Computed values

[DFT-LDA] Li2CdSiSeSTe2 (Cm, monoclinic) (remark: doubtful: it includes the strain energy of another functional's geometry): energy of mixing from Li2CdSiSe2Te2 and Li2CdSiS2Te2 in the Fmm2 structure = -1.739 meV/atom
[TPSS] AgCu2Pt (P-6m2) (remark: doubtful: it includes the strain energy of another functional's geometry): formation energy = 0.00 eV/atom
[WC] ordered MgS0.5Se0.5 (P-4m2, tetragonal), +1.2% uniaxial strain along [001]: calculated band gap = 2.67 eV
[HSE] Al5P2AsN2 (I-4m2, tetragonal): volume = 16.0 Å³/atom
[TASK] Ba2CaF6 (Immm, orthorhombic) (remark: doubtful): hole mass (harmonic mean over directions) = 5.213 m_e
[revTPSS] V2CGe (P63/mmc, hexagonal), at 6 GPa: volume = 11.2 Å³/atom
[r2SCAN+D3(BJ)-ATM] In2O3 (Pnma, orthorhombic) (remark: doubtful): mean electronic relative permittivity = 5.473, long-wavelength refractive index (mean over directions) = 2.340 [lab value: In2O3 (Ia-3): electronic permittivity 3.95, refractive index 2.093 (at 589.3 nm, minimum-deviation prism)]
[SCAN+rVV10] Na2BaP2 (I4/mmm): volume = 24.4 Å³/atom
[SevenNet-0 (machine-learned potential)] Sc6Al2NO (Fm-3m, cubic): longitudinal speed of sound in a polycrystal = 6.761 km/s, transverse speed of sound in a polycrystal = 3.814 km/s, elastic Debye temperature = 488.5 K
[GGA-PBEsol] CO2 (C2, monoclinic): volume = 9.2 Å³/atom [lab value: CO2 (Pa-3): volume 14.82 Å³/atom (150 K, diffraction)]
[r²SCAN] Ga7P5As2 (R3m), on the lattice of Al7P5As2 (remark: without LO-TO splitting): highest zone-center phonon = 382 cm-1
[mBEEF] RbNa2H3 (Immm, orthorhombic): calculated band gap = 3.91 eV